DFT results

- Hf2GeSiTe2 [P-4m2], Ta atom occupying a Hf lattice site, substitution level 1/8: PBEsol cell length a 3.661 angstrom, lattice parameter c 9.545 angstrom, doped-site bond distance d_avg, averaged over the 8 nearest neighbours 2.791 angstrom, relative change in volume per atom 1.875 %
- marcasite iron ditelluride: PBE cell length a 5.259 angstrom, b-axis lattice constant 6.257 angstrom, lattice parameter c 3.894 angstrom, density ρ 8.061 g/cm³, mean nearest-neighbour distance 2.558 angstrom, closest atom–atom distance 2.558 angstrom [experiment: a = 5.26 Å (ε, oP6, on the paper's own axes), density = 8.092 g/cm³ (frohbergite, 298 K, X-ray cell volume)]
- WC-type niobium nitride: PBE cell length a 2.961 angstrom, lattice parameter c 2.882 angstrom [experiment: a = 2.94, c = 2.79 Å (diffraction)]
- SnGe2SeTe2 [Cm], Au substituting for Ge (site 1 of 2), 1 in 8: r2SCAN cell length a 7.895 angstrom, b-axis lattice constant 4.189 angstrom, lattice parameter c 10.33 angstrom, doped-site bond distance d_avg, averaged over the 6 nearest neighbours 3.041 angstrom, relative change in volume per atom 0.293 %
- CuAu-ordered InAlAs2 [P-4m2]: PBE cell length a 4.204 angstrom, lattice parameter c 5.945 angstrom
- WMoN2 [Pmm2], Sb atom occupying a W lattice site, substitution level 1/8: PBEsol cell length a 2.871 angstrom, b-axis lattice constant 2.900 angstrom, lattice parameter c 4.961 angstrom, doped-site bond distance d_avg, averaged over the 6 nearest neighbours 2.368 angstrom, relative change in volume per atom 3.024 %
- Co3NiB2 [Cmmm]: PBEsol cell length a 4.169 angstrom, b-axis lattice constant 6.964 angstrom, lattice parameter c 6.947 angstrom
- InGa3AlSb5 [Cm], Sn atom occupying a Sb lattice site (next to 1 Ga and 3 In), substitution level 1/15: PBE cell length a 7.716 angstrom, b-axis lattice constant 4.466 angstrom, lattice parameter c 18.40 angstrom, doped-site bond distance d_avg, averaged over the 4 nearest neighbours 2.744 angstrom, relative change in volume per atom -0.130 %
- NaSnP [P6_3mc]: r2SCAN cell length a 3.906 angstrom, lattice parameter c 11.62 angstrom [experiment: a = 3.882, c = 11.68 Å (298 K, powder XRD)]
- In3Ga2AlN6 [P3m1], Ge atom occupying an In lattice site (site 3 of 3), substitution level 1/9: PBEsol cell length a 3.317 angstrom, lattice parameter c 16.38 angstrom, doped-site bond distance d_avg, averaged over the 4 nearest neighbours 1.874 angstrom, relative change in volume per atom -1.661 %
- zinc-blende tin carbide: PBE cell length a 5.087 angstrom
- TiSn3O8 [Cmmm]: PBEsol cell length a 6.678 angstrom, b-axis lattice constant 6.688 angstrom, lattice parameter c 6.317 angstrom